DFT results

Crystal, Symmetry, System, Theory, Result, lab value
Ga2Al2P3Sb, R3m, -, HSE06, computed minimum vertical band gap 0.863 eV, -
orthorhombic AlGa2In3Sb6, "C222, No. 21", -, HSE06, computed minimum vertical band gap 0.562 eV, -
tetragonal Ge3Si6Sn, "I-4m2, No. 119", -2% [110] uniaxial strain, HSE06, computed minimum vertical band gap 0.805 eV; strain-induced change in total energy 3.124 meV atom⁻¹; stress along the uniaxial loading direction (positive for tension) -2.223 GPa, -
trigonal Al3InP3Sb, "P3m1, No. 156", cell parameters taken from InGa3P3Sb, evGW@r2SCAN, computed minimum vertical band gap 1.520 eV, -
wurtzite BN, -, -0.5% biaxial strain parallel to (11-20), HSE06, computed minimum vertical band gap 9.951 eV, "BN (hexagonal (layered), P63/mmc): smallest direct gap = 6.42 eV (film, 300 K, photocurrent excitation spectroscopy)"
triclinic AsGeSb3SiZn2, "P1, No. 1", -, HSE06, computed minimum vertical band gap 0.873 eV, -
tetragonal CsPSr, "P4/nmm, No. 129", -, SCAN, computed minimum vertical band gap 1.772 eV, -
2H delafossite AgAlO2, -, -, HSE06, computed minimum vertical band gap 4.135 eV, -
BaSrMgAs2, Cmc21, at 2 GPa, HSE06, computed minimum vertical band gap 1.652 eV, -
rutile-type O2Zr, -, -, mTASK, computed minimum vertical band gap 5.203 eV, "O2Zr (monoclinic, P21/c): smallest direct gap = 5.3 eV (electron energy loss spectroscopy)"
LaSc5O9, Cm, "-2.4% uniaxial strain along [010], other dimensions held", TASK, computed minimum vertical band gap 4.520 eV, -
rhombohedral O6Pb3Sn, "R-3, No. 148", pressure: 3 GPa, HSE06, computed minimum vertical band gap 2.816 eV, -
trigonal GaN3ScY, "P3m1, No. 156", +1.5% [1-100] uniaxial strain, HSE06, computed minimum vertical band gap 2.876 eV, -
moganite (O2Si), -, +1% biaxial strain parallel to (010), HISS, computed minimum vertical band gap 8.998 eV, "unstrained O2Si (P42/mnm): optical gap = 8.75 eV (single crystal, 290 K, optical absorption threshold)"
hexagonal Ba3GaN3, "P6_3/m, No. 176", -, TASK, computed minimum vertical band gap 1.970 eV, -
monoclinic F8SrY2, "C2/m, No. 12", -1.5% [001] uniaxial strain, HSE06, computed minimum vertical band gap 9.471 eV, -
BeAg2Br4, I-42m, -, HSE06, computed minimum vertical band gap 3.841 eV, -
Na2HgSnCl6, R3, -, optB88-vdW, computed minimum vertical band gap 2.029 eV, -
rock-salt BaTe, "Fm-3m, No. 225", -, LDA, computed minimum vertical band gap 2.103 eV, -
cubic MgO, "Fm-3m, No. 225", -, HSE06, computed minimum vertical band gap 6.542 eV, band gap = 7.7 eV (approximate)
rock-salt OZn, "Fm-3m, No. 225", "+1.5% biaxial strain parallel to (110), zero out-of-plane strain", GLLB-SC, computed minimum vertical band gap 3.089 eV, "unstrained OZn (wurtzite, P63mc): band gap = 3.2 eV"
tetragonal As2Ga4PSb, "I-4, No. 82", -1% [110] uniaxial strain, r2SCAN, computed minimum vertical band gap 0.822 eV, -
tetragonal GaLiS2, "I-42d, No. 122", -, B1WC, computed minimum vertical band gap 4.102 eV, "GaLiS2 (Pna21): band gap = 3.93 eV (300 K, optical absorption)"
Rb2AuF, R-3m, -, DD-RSH-CAM, computed minimum vertical band gap 4.045 eV, -
rhombohedral I3Sc, "R-3, No. 148", "+3% biaxial strain parallel to (0001), zero out-of-plane strain", HSE06+D3, computed minimum vertical band gap 3.482 eV; strain-induced change in total energy 7.605 meV atom⁻¹; average in-plane stress (σxx + σyy)/2 (tensile > 0) 0.992 GPa, -
cubic F6ScY, "Fm-3m, No. 225", -, PBEsol, computed minimum vertical band gap 6.851 eV, -
Sc2GaN3, Immm, "+2.4% biaxial strain in the (001) plane, other dimensions held", r2SCAN, computed minimum vertical band gap 2.199 eV, -
tetragonal BMg3N3, "P4/mmm, No. 123", strained +2.4% in shear between [110] and [001], HSE06, computed minimum vertical band gap 1.532 eV, -
trigonal NOSbTh2, "P3m1, No. 156", -, HSE06, computed minimum vertical band gap 0.442 eV, -
GaBr2I, P63/mmc, -, PBEsol, computed minimum vertical band gap 1.074 eV, -
CdMg4SSe4, I-4m2, -, GW (G0W0 from HSE06), computed minimum vertical band gap 3.781 eV, -
rhombohedral La2MgO6Ti, "R-3, No. 148", -, HSE06, computed minimum vertical band gap 5.023 eV, -